{"compound": "Zr3SSe5", "space_group": "P3m1", "system": "under 2 GPa pressure", "method": "HSE06+D3(BJ)", "computed bandgap energy [eV]": 0.42}
{"compound": "ilmenite-type MgGeO3", "space_group": "R-3", "method": "DFT-HSE06", "computed bandgap energy [eV]": 6.00, "measured": "MgGeO3 (Pbca): optical gap = 5.68 eV (polycrystal, 295 K, diffuse reflectance)"}
{"compound": "Zn2HgBeMg2Te6", "space_group": "C2", "system": "[100], [010] shear strain component = +4.5%", "method": "DFT-PBEsol", "computed bandgap energy [eV]": 1.12}
{"compound": "NiRhIrTa", "space_group": "Pmmm", "method": "PBEsol+SOC", "computed bandgap energy [eV]": 0.00}
{"compound": "La3P2", "space_group": "C2/m", "method": "DFT-r2SCAN", "computed bandgap energy [eV]": 0.00}
{"compound": "TiCu3LiTe4", "space_group": "P-43m", "system": "(111) in-plane biaxial strain of +1.5%", "method": "HSEsol+SOC", "computed bandgap energy [eV]": 1.65, "measured": "unstrained TiCu3LiTe4 (P-43m): band gap = 1.34 eV (powder, diffuse reflectance)"}
{"compound": "CsRbK2Cd4As4", "space_group": "C2/m", "method": "DFT-HSE06", "computed bandgap energy [eV]": 0.42}
{"compound": "27R-SiC", "system": "(0001) in-plane biaxial strain of +1.6%", "method": "DFT-HSE06", "computed bandgap energy [eV]": 2.83, "measured": "unstrained SiC (4H, P63mc): band gap = 3.26 eV (below 5 K)"}
{"compound": "Mg4SSeTe2", "space_group": "R3m", "method": "DFT-HSE06", "computed bandgap energy [eV]": 2.45}
{"compound": "GaGeP", "space_group": "P3m1", "system": "[0001], [11-20] shear strain component = +1.5%", "method": "MS-PBEl", "computed bandgap energy [eV]": 0.99}
{"compound": "CuC2N2S2", "space_group": "P-1", "method": "HISS", "remark": "not the ground state", "computed bandgap energy [eV]": 2.37, "measured": "band gap = 1.3 eV (triclinic chain structure, powder, diffuse reflectance)"}
{"compound": "NiCoW2", "space_group": "Pmm2", "system": "lattice fixed to that of W2RuNi", "method": "DFT (LDA)", "computed bandgap energy [eV]": 0.00}